Calculated properties

LDA run on arsenic(III) oxide (R3m), -1% uniaxial deformation along [1-100] (remark: doubtful: it relaxed to a cell whose proportions differ from the given one's by over 8%) finished: volume = 16.3 Å³ per atom [measured: unstrained As2O3 (P21/c): volume = 15.74 Å³/atom (diffraction)]
HSE06 run on V2NbCu3 (P4/mmm) finished: elastic constant C33 = 236.5 GPa, elastic constant C44 = 104.4 GPa, Poisson's ratio (Hill average) = 0.349, longitudinal speed of sound in a polycrystal = 5.516 km/s, transverse speed of sound in a polycrystal = 2.657 km/s, elastic Debye temperature = 375.4 K
HSE06 run on NbV5 (Cmmm) finished: density of states within about 0.2 eV of the Fermi level = 1.161 states/eV per atom
HSE06+D3(BJ) run on C24H22N2O4 (P-1) finished: lowest optical phonon at the zone centre (negative if imaginary) = 22.67 cm⁻¹